Simulation summary

IrRu₅CrTi [Amm2, #38], P = 16 GPa / PBEsol+DMFT / largest paramagnetic-state d-shell local moment at long times: 0.240 μB / largest instantaneous d-electron local moment: 2.033 μB / quasiparticle mass enhancement factor m*/mb: 1.196
Hf₂NbTiCr₂N₆ [C2, #5] / PBEsol / Poisson's ratio νH in the Hill approximation: 0.295 / longitudinal sound velocity vl (polycrystalline): 6.806 km/s / aggregate shear-wave velocity VS: 3.668 km/s / elastic Debye temperature θD: 564.9 K
TiPbO₃ [P2₁/m, #11] / SCAN (remark: doubtful: it includes the strain energy of another functional's geometry) / formation energy per atom: -2.6 eV atom⁻¹; vs experimental value: TiPbO3 (tetragonal, P4mm): formation enthalpy -1145.2 kJ/mol (298 K)
AuNi₄ [R3̄m, #166], P = 8 GPa / HSE06 (remark: doubtful: the cell isn't fully relaxed) / calculated VBM–CBM gap: 0.0 eV
Sc3Sn [P63/mmc] / PBEsol / electronic density of states near the Fermi level (within about 0.2 eV): 1.796 states/eV per atom
NaTl2NbSe4 [I-42m] / PBEsol+DMFT / largest paramagnetic-state d-shell local moment at long times: 0.000 μB / largest instantaneous d-electron local moment: 1.671 μB
Al₅InP₃Sb₃ [P3m1, #156] / HSE06 / elastic tensor component C13: 34.33 GPa / elastic tensor component C33: 138.0 GPa / elastic tensor component C44: 32.22 GPa / Poisson's ratio νH in the Hill approximation: 0.262 / hardness (Vickers, empirical estimate): 5.590 GPa / longitudinal sound velocity vl (polycrystalline): 5.468 km/s
BiTl₂YSe₃S [Pm, #6] / SevenNet-0 (machine-learned potential) / G_VRH: 14.51 GPa / VRH-averaged elastic modulus E: 38.18 GPa / frequency of the highest optical mode at Γ in the computed cell: 201.9 cm⁻¹ / ΔE_mix vs. P2/m YTl₂BiS₄ and P2/m YTl₂BiSe₄: -3.345 meV/atom / Poisson's ratio νH in the Hill approximation: 0.316 / longitudinal sound velocity vl (polycrystalline): 2.803 km/s
Al₆PdCa [P4/mmm, #123] / HSE06 / B0: 80 GPa
Ca2MgNi2 [Immm] / PET-OMat-S (machine-learned potential) / formation energy per atom: -0.2 eV atom⁻¹
MoTa₇ [Cmmm, #65], (010)-plane biaxial strain: -0.8% / r2SCAN / calculated VBM–CBM gap: 0.0 eV
CuPd₂Mg [Fm3̄m, #225] / r2SCAN / lowest optical phonon frequency at Γ (imaginary shown as negative): 144.2 cm⁻¹
Hg₄SSe₂Te [P4/mmm, #123], using the Pb₄SSe₂Te cell parameters / BLYP / electronic density of states near the Fermi level (within about 0.2 eV): 0.901 states/eV per atom
InHCl [I4/mmm, #139], P = 6 GPa / evGW@r2SCAN / calculated VBM–CBM gap: 3.6 eV
Pd3PtSn4 [Pm] / r2SCAN (remark: without LO-TO splitting) / top zone-centre optical mode: 188 cm⁻¹
Sr2Ca4P3At3 [C2/m] / PBEsol / formation energy per atom: -1.4 eV atom⁻¹
AgGaTe2 [I-42d] / HSE06 / calculated VBM–CBM gap: 1.2 eV; vs experimental value: band gap 1.36 eV
BiIn [P4/nmm, #129], (001)-plane biaxial strain: +1.6% / r2SCAN-L (remark: doubtful) / electronic density of states near the Fermi level (within about 0.2 eV): 0.324 states/eV per atom / strain-induced change in total energy: 4.286 meV/atom
AlMg₃ [Pm3̄m, #221] / HSE06 / formation energy per atom: 0.0 eV atom⁻¹
Si [Ia-3], -3% biaxial strain in the (001) plane / MN12-SX / calculated direct gap Eg,dir: 0.214 eV; vs experimental value: unstrained Si (Ia-3): band gap 0.03 eV (far-infrared transmission)
B11 AuTi [P4/nmm, #129] / r2SCAN+rVV10 / electronic density of states near the Fermi level (within about 0.2 eV): 0.505 states/eV per atom / Fermi velocity averaged over the Fermi surface: 4.423 10⁵ m/s
MnV₂Ti₂ [I4/mmm, #139] / HSE12s / cell volume per atom: 14 Å3/atom
Cd₂Pb₂S₃Te [Pm, #6], ε_[010] = +4.5%, uniaxial / r2SCAN / cell volume per atom: 31 Å3/atom
TiRhP [P-62m] / revTPSS / electronic density of states near the Fermi level (within about 0.2 eV): 0.530 states/eV per atom
GaIn₄As₃Sb₂ [R3m, #160] / PET-OMAD-S (machine-learned potential) (remark: without LO-TO splitting) / top zone-centre optical mode: 216 cm⁻¹
GaNaTe₂ [I4̄2d, #122] / HSE06 / frequency of the highest optical mode at Γ in the computed cell: 212.9 cm⁻¹
YAgSSe [R3m, #160] / PBEsol+D3(BJ)+SOC / lowest optical phonon frequency at Γ (imaginary shown as negative): 66.44 cm⁻¹
AlGa₂As₂P [Cm, #8] / r2SCAN / average electronic part of the relative permittivity: 9.478 / long-wavelength index of refraction (isotropic average): 3.079
In₂Rh [I4/mcm, #140] / PBEsol / elastic tensor component C44: 48.45 GPa / orientationally averaged unscreened plasma frequency: 6.625 eV / basal-plane Drude plasma energy ħω_p: 7.256 eV / intraband plasma frequency ωp (E ∥ c): 5.135 eV / direction-averaged resistivity scaling figure of merit (ρ0λ): 9.391 10⁻¹⁶ Ω m² / product of resistivity and electron mean free path in the ab plane: 7.954 10⁻¹⁶ Ω m²
Sc₂Ba₂AsP [Imma, #74] / MS-B86bl / electronic density of states near the Fermi level (within about 0.4 eV): 0.912 states/eV per atom
Pt4NiHg [P4/mmm] / HSE06 (remark: doubtful) / magnetic moment: 0.3 μB/atom
V₃Ta₂HfC₆ [P4mm, #99] / PET-MAD-S 1.6 (machine-learned potential) / G_VRH: 148.4 GPa / VRH-averaged elastic modulus E: 370.4 GPa / elastic tensor component C11: 466.6 GPa / elastic tensor component C12: 212.9 GPa / elastic tensor component C13: 84.99 GPa / elastic tensor component C33: 512.3 GPa